[rMS-RPBEl] Zn2Rh3Sr [P6/mmm]: computed band gap = 0.00 eV
[SevenNet-0+D3(BJ) (machine-learned potential)] La2SrTe2F4 [I4/mmm]: volume = 21.0 Å³/atom
[r2SCAN] VTi2Si2Ge [Cmmm]: density of states within about 0.2 eV of the Fermi level = 0.565 states/eV per atom, Drude plasma energy (mean over directions) = 4.279 eV, resistivity times mean free path, ρλ (mean over directions) = 12.56 10⁻¹⁶ Ω m²
[MS-PBEl] AlCuNiZr [F-43m]: density of states within about 0.2 eV of the Fermi level = 0.441 states/eV per atom, mean Fermi velocity = 3.913 10⁵ m/s
[r2SCAN] Pt3TeSSe4 [Cm] (remark: doubtful: it includes the strain energy of another functional's geometry): energy of formation = -0.43 eV/atom
[DD-RSH-CAM] Zn4S3Se [Amm2]: computed band gap = 3.55 eV
[LDA] GaTlAg2SSe3 [P1]: volume = 24.8 Å³/atom
[HSE06] Mg2Sr2BaO5 [C2/m]: computed band gap = 4.62 eV
[PET-MAD-S 1.6 (machine-learned potential)] SnMoZr6 [Pm-3]: lowest optical phonon at the zone centre (negative if imaginary) = 92.85 cm⁻¹
[r2SCAN] CdRbAsBr3Cl3 [P1], keeping the RbCdSbBr3Cl3 lattice: lowest optical phonon at the zone centre (negative if imaginary) = 22.16 cm⁻¹
[HSE06+D3(BJ)] AgO2F6 [P-1], P = 1 GPa (remark: doubtful: the cell isn't fully relaxed): lowest optical phonon at the zone centre (negative if imaginary) = 61.37 cm⁻¹
[PBEsol] In2Ag3Cu [P2/m] (remark: doubtful: it relaxed to a cell whose proportions differ from the given one's by over 8%; without LO-TO splitting): top optical phonon = 161 cm-1
[PET-OMAD-S (machine-learned potential)] Pt2Ta [I4/mmm]: volume = 15.9 Å³/atom; vs expt.: Pt2Ta (Cmcm): volume 15.90 Å³/atom (diffraction)
[PET-OMat-S (machine-learned potential)] AlNiPtLa [R3m]: bulk modulus = 86 GPa
[MACE-MPA-0 (machine-learned potential)] CuLaS2 [P3m1], strained +0.75% in shear between [0001] and [1-100]: energy relative to the unstrained cell = 0.078 meV/atom, shear stress = 0.141 GPa
[r2SCAN] In3P2Sb [I-4m2], P = 2 GPa: lattice constant a = 4.286 Å, lattice constant c = 18.14 Å, density = 5.266 g/cm³, mean distance to the nearest neighbour = 2.593 Å, shortest distance from In to its first shell of neighbours = 2.561 Å, longest distance from In to its first shell of neighbours = 2.751 Å
[r2SCAN+D3(BJ)] ordered WS0.75Se1.25 [P3m1], biaxially strained by -1.2% in the (0001) plane: strain normal to the (0001) plane = 0.473 %
[PBEsol] CdZnPtRh [Pmmm], keeping the RhPtZnIn lattice (remark: doubtful): mean Fermi velocity = 5.536 10⁵ m/s
[HSE06] BiSc2NaO6 [R3], P = 8 GPa: computed band gap = 3.69 eV
[BEEF-vdW] CdSe [R-3m] (remark: doubtful: it relaxed to a cell whose proportions differ from the given one's by over 8%; without LO-TO splitting): top optical phonon = 188 cm-1
[r2SCAN] Ga5P3AsSb [R3m] (remark: doubtful): lattice thermal conductivity along the c axis at 300 K = 13.65 W/(m K)
[LDA] ZnAg2Cl4 [I-42m] (remark: doubtful: it includes the strain energy of another functional's geometry): energy of formation = -0.80 eV/atom
[LDA] TlAsS2 [R3m]: lowest optical phonon at the zone centre (negative if imaginary) = 53.72 cm⁻¹
[PBEsol] HfMgGeO5 [Cmc21]: static permittivity = 13.6